Simulation summary

Pb6 Se7 Sn1 (I4/mmm) by LDA (remark: doubtful: it includes the strain energy of another functional's geometry) -> formation enthalpy -0.4 eV atom⁻¹
In2GaAlO6 (R3) by r2SCAN -> harmonic mean of the directional hole effective masses 1.901 m0
Ag6 Au1 Pd1 (P4/mmm), (001) biaxial strain, ε = -0.8% by r2SCAN -> length of lattice vector a 4.049 Å, c-axis lattice parameter 8.252 Å, mass density 11.67 g/cm3, average nearest-neighbor distance 2.863 Å, shortest Pd nearest-neighbour distance 2.863 Å, longest Pd bond length in the first coordination shell 2.868 Å
La1 Mg1 (Pm-3m), keeping the LaZn lattice by PBEsol -> N(E) within ~0.2 eV of E_F 0.845 states/eV per atom, average band velocity magnitude at E_F 4.837 10⁵ m/s, orientationally averaged unscreened plasma frequency 4.952 eV, mean ρ_0 × λ over crystal directions 11.07 10⁻¹⁶ Ω m²
stishovite (SiO2) (P42/mnm) by GW (G0W0@PBEsol) -> calculated E_g^dir 7.787 eV; vs expt.: optical gap 8.75 eV (single crystal, 290 K, optical absorption threshold)
C2 Hf1 Si1 (R3m) by LDA (remark: doubtful) -> harmonic mean of the directional hole effective masses 1.248 m0
TiO2 (Pca21), at 6 GPa by GFN1-xTB (tight binding) -> cell volume per atom 9 Å^3/atom; vs expt.: TiO2 (P42/mnm) at ambient pressure: volume 10.40 Å³/atom (diffraction)
FePtNi2 (F-43m) by EAM (force field) (remark: without LO-TO splitting) -> maximum zone-center phonon frequency (no LO-TO splitting) 261 cm^-1
Nb1 S2 Te2 W1 (P3m1), +2.4% uniaxial strain parallel to [1-100] by PBE+D3(BJ) -> N(E) within ~0.2 eV of E_F 0.642 states/eV per atom, ΔE vs. the undeformed cell 5.206 meV per atom, σ_uniaxial (tensile > 0) 3.388 GPa
Cl1 Cs1 O3 (Pmn21), (100) biaxial strain, ε = +1.5% by PET-OMAD-S+D3(BJ) (machine-learned potential) -> cell volume per atom 19 Å^3/atom; vs expt.: unstrained Cl1 Cs1 O3 (R3m): volume 19.67 Å³/atom (298 K, diffraction)
O4 Si1 Sn1 (Cmmm) by rigid-ion Morse (force field) -> Hill shear modulus 118.3 GPa, isotropic Young's modulus in the Voigt–Reuss–Hill (VRH) scheme 308.1 GPa
GdGa2AlO6 (Cm) by MACE-MPA-0+D3(BJ) (machine-learned potential) -> lowest q = 0 optical phonon frequency ν_opt (minus sign if imaginary) 88.12 cm^-1
Hf1 O6 Pb2 Ti1 (I4mm), under 7.5 GPa by r2SCAN+SOC -> cell volume per atom 13 Å^3/atom
Fe4Co3Pd (P4/mmm) by PBE -> magnetic moment 2.1 μB/atom
2H-PbI2 (P-3m1) by PBE+D3(BJ) -> length of lattice vector a 4.559 Å, c-axis lattice parameter 6.973 Å, mass density 6.100 g/cm3, average nearest-neighbor distance 3.240 Å, shortest I nearest-neighbour distance 3.240 Å, longest I bond length in the first coordination shell 3.240 Å; vs expt.: a = 4.561, c = 6.985 Å (powder X-ray diffraction), density 6.2 g/cm³ (300 K)
Se2 Sn1 (P42/mnm) by MACE-MPA-0 (machine-learned potential) (remark: without LO-TO splitting) -> maximum zone-center phonon frequency (no LO-TO splitting) 169 cm^-1
B1 N1, two-dimensional crystal, under an in-plane biaxial strain of +2.25% by Tersoff (force field) -> lowest q = 0 optical phonon frequency ν_opt (minus sign if imaginary) 893.9 cm^-1
half-Heusler LiZnAs (F-43m) by MACE-MPA-0 (machine-learned potential) -> cell volume per atom 18 Å^3/atom
Ge1 Ti1 (F-43m) by PET-MAD-S 1.6 (machine-learned potential) -> cell volume per atom 25 Å^3/atom
Co4 La2 Mg17 (I-42m) by PBE -> maximum local spin moment 0.000 μB
RhCuAl2 (P4/mmm), -2% biaxial strain in the (001) plane by PET-OMAD-S (machine-learned potential) (remark: without LO-TO splitting) -> maximum zone-center phonon frequency (no LO-TO splitting) 357 cm^-1
Ge4 S2 Se1 Te1 (Pm), (001) biaxial strain, ε = +1% by rev-vdW-DF2 -> calculated E_g^dir 0.760 eV
Ge4 Si3 Sn3 (Cm), (001) biaxial strain, ε = -2% by PBEsol -> cell volume per atom 24 Å^3/atom
Cr1 Hf1 O6 Sr2 (Fm-3m) by r2SCAN -> formation enthalpy -3.2 eV atom⁻¹
4H-SiC by PBE+D3 -> harmonic mean of the directional hole effective masses 0.627 m0; vs expt.: hole mass 1 m_e (4H, density-of-states)
Nb1 O4 V1 (Cmmm), (001) biaxial strain, ε = +0.5% by PET-OMat-S (machine-learned potential) -> cell volume per atom 12 Å^3/atom
Mo1 Si4 Ta1 Ti2 (Pmm2), (001) biaxial strain, ε = +1.5% by PBE -> calculated VBM–CBM gap 0.0 eV
F6 O4 Sn1 V3 (Fm-3m) by r2SCAN -> maximum local spin moment 1.260 μB
Cs1 K1 Mg1 Se2 (P-4m2), under 4.5 GPa by LDA+SOC -> calculated E_g^dir 1.885 eV
Al3 Lu1 O6 (R-3) by PBE -> mass density 5.955 g/cm3, average nearest-neighbor distance 1.914 Å, length of lattice vector a 5.001 Å, c-axis lattice parameter 27.18 Å, average of the 6 shortest interatomic distances from the Lu site 2.167 Å
Ge2Si (Imm2) by PBEsol -> harmonic mean of the directional hole effective masses 0.113 m0
ZrAs2 (Pnma), +6.75% shear strain between [100] and [010] by rSCAN -> N(E) within ~0.4 eV of E_F 0.185 states/eV per atom